Computed values

Crystal & Symmetry & System & Method & Result & experiment \\
\hline
niobium iron tin telluride Nb₂Fe₂SnTe & P4̄m2, No. 115 & temperature: 300 & r2SCAN+rVV10 & highest principal lattice thermal conductivity (LTC) at room temperature from an r2SCAN phonon BTE calculation 25.28 W m-1 K-1; directionally averaged lattice thermal conductivity κ_l at room temperature for a monoisotopic composition (Peierls–Boltzmann equation, r2SCAN) 25.35 W m-1 K-1; fractional four-phonon contribution to the inverse lifetime of heat-carrying phonons at room temperature from Boltzmann transport theory at the r2SCAN level 3.4 %; cutoff MFP giving half of the total lattice thermal conductivity at room temperature by the BTE with the r2SCAN meta-GGA 48.1 nm; lattice thermal conductivity along the a axis at room temperature from the Boltzmann transport equation with r2SCAN 25.28 W m-1 K-1; lattice contribution to the thermal conductivity along b at room temperature (Boltzmann transport, r2SCAN meta-GGA) 25.28 W m-1 K-1 & - \\
ScHf₂Ir₂PtSnBiTe & Imm2, No. 44 & - & HSE06 & calculated direct band gap 0.41 eV & - \\
niobium iridium silicide Nb₆IrSi & P4̄m2, No. 115 & (1 0 1) facet & r²SCAN & surface formation energy 2.5 J/m2 & - \\
delafossite CuCoO₂ & - & temperature: 300 & r²SCAN & phonon thermal conductivity along the c axis at room temperature from r2SCAN Boltzmann transport calculations 111.13 W m-1 K-1; r2SCAN isotope effect P = (κ_pure − κ_nat)/κ_nat on the lattice thermal conductivity at room temperature 2.3 % & - \\
kagome CoSn & - & (202̄1) facet & r²SCAN & E_vac − E_F 4.5 eV & - \\
lithium copper indium telluride LiCuIn₂Te₄ & I4̄, No. 82 & - & r²SCAN & mass per unit volume 5.31 g/cm³; decomposition energy (negative if stable) 6 meV atom⁻¹; E_coh per atom 2.99 eV/atom & - \\
titanium oxide TiO₂ & R3, No. 146 & - & r2SCANh & calculated direct band gap 3.57 eV; mass per unit volume 4.76 g/cm³ & TiO2 (anatase, I41/amd): smallest direct gap = 3.98 eV (experiment quoted from earlier work); TiO2 (rutile, P42/mnm): density = 4.24 g/cm³ (specific gravity of mineral) \\
tin bismuth antimonide SnBi₂Sb₂ & P3m1, No. 156 & - & r2SCAN+rVV10 & degree of current spin polarization (negative when minority-spin dominated) 0.00 %; rms group velocity of electrons at the Fermi energy 6.50 10⁵ m/s; lowest plasma frequency ω_p along any direction 2.98 eV; ρ × λ 35.0 10⁻¹⁶ Ω m²; ρ × λ (best axis) 34.0 10⁻¹⁶ Ω m²; resistivity scaling figure of merit ρ_0 × λ (worst axis) 37.3 10⁻¹⁶ Ω m² & - \\
NiS & F-43m & - & r²SCAN & atomic volume 16 Å³ per atom & NiS (R3m): volume = 14.02 Å³/atom (diffraction) \\
titanium tin carbide Ti₆Sn₂C & P3̄m1, No. 164 & - & r²SCAN & atomic volume 16 Å³ per atom & - \\
layered perovskite La₂Ti₂O₇ & P2₁, No. 4 & - & r²SCAN & net magnetic moment μ 0.0 μB per atom & - \\
(NH₄)₄NbW₄O₁₅ & P4̄, No. 81 & - & r²SCAN & bulk modulus B_0 216 GPa & - \\
tungsten molybdenum rhenium carbide W₅Mo₄Re₃C₁₂ & Amm2, No. 38 & - & r²SCAN & atomic volume 10 Å³ per atom & - \\
tantalum carbide TaC & P6₃/mmc, No. 194 & - & r2SCAN+rVV10 & hyperbolic bandwidth 0.00 eV; C* value in CIELAB colour space 21; L* 79; a* value -2; CIE b* 20; lowest principal plasma energy 3.88 eV & - \\
Y₄O₄S₃ & Amm2, No. 38 & temperature: 300 & Boltzmann equation in PET-MAD, on a structure that the potential relaxed and DFT didn't & orientationally averaged κ_ph at room temperature from the BTE with MLIP force constants 6.42 W m-1 K-1; isotopically pure mean κ_L at room temperature (MLIP, BTE) 6.44 W m-1 K-1; average fractional linewidth Γ/ω at room temperature from the phonon BTE with an ML potential 1.63 %; coherence fraction κ_C/κ_L at room temperature (MLIP, BTE) 4.10 %; four-phonon scattering fraction for heat-carrying phonons at room temperature (BTE, MLIP) 6.2 %; phonon mean free path at 50% cumulative lattice thermal conductivity at room temperature (BTE, machine-learning potential) 16.7 nm & - \\
Mg₂Mn(CN₂)₃ & P6₃/mcm, No. 193 & - & HSE06 & calculated direct band gap 4.38 eV & - \\